According to PBE, Fe2AlB2 [Cmmm] (-0.8% biaxial strain in the (001) plane) has an atomic volume of 9.1 Å3/atom. Measurements on unstrained Fe2AlB2 (Cmmm) find a volume of 9.28 Å³/atom (diffraction). According to PBEsol, MnTiO4 [Pmn21, #31] (remark: not the ground state) has a highest spin moment of any atom of 2.413 μB. At the PBE level, PtIrSi2 [Pmn21] (-1% biaxial strain in the (001) plane) shows an atomic volume of 14.8 Å3/atom. At the r2SCAN+rVV10 level, a two-dimensional crystal of Sn2SSe3 (remark: doubtful) shows an ionization potential of 6.45 eV.